DFT results

hybrid DFT (HSE06) run on MgLi2GeO4 (space group Pmn21, no. 31) finished: calculated minimum direct band gap = 5.87 eV, calculated SOC-corrected band gap = 5.86 eV, mass per unit volume = 3.37 g/cc, energy relative to competing phases = -24 meV atom⁻¹ [measured: band gap = 5.47 eV (orthorhombic Pmn2_1, powder, 300 K, diffuse reflectance spectroscopy)]
DFT (r2SCAN) run on SnAgYSb (space group P4/nmm, no. 129) finished: average volume per atom = 24.3 Å3/atom
DFT (r2SCAN) run on Ti2NbO6 (space group P-31m), (2-1-11) surface finished: specific surface energy = 0.96 J/m²
r2SCAN+rVV10 run on Ga3CoLu2 (space group P-3m1, no. 164) finished: average volume per atom = 17.8 Å3/atom [measured: Ga3CoLu2 (P63/mmc): volume = 18.46 Å³/atom (diffraction)]